Calculated properties

triclinic Ba3SiO4Te (space group P1) by GGA-PBE -> calculated smallest direct gap 3.03 eV
monoclinic AlCl3 (space group P21/c) by r2SCAN+D4 -> calculated smallest direct gap 5.74 eV
LiMnO2 (space group Cm) by r²SCAN -> calculated smallest direct gap 1.55 eV
orthorhombic MgCu2SiS4 (space group Pmn21) by HSE06 -> calculated smallest direct gap 3.07 eV [experiment: band gap 3.2 eV (powder, UV/Vis/NIR diffuse reflectance)]
MoOCl3 (space group P42/mnm) by r2SCAN+rVV10 -> calculated smallest direct gap 0.09 eV
hexagonal AcHCl2 (space group P63/mmc) by HSE06 -> calculated smallest direct gap 6.17 eV, ρ 4.52 g/cm^3, formation energy with respect to competing phases -7 meV/atom
monoclinic Ba3AsAt3 (space group P21/m) by HSE06 -> calculated smallest direct gap 2.18 eV
CuInTe2 (space group I-42d) by HSE06+D3 -> calculated smallest direct gap 1.21 eV, ρ 6.21 g/cm^3, formation energy with respect to competing phases -36 meV/atom [experiment: band gap 1.01 eV (chalcopyrite), density 6.1 g/cm³ (chalcopyrite)]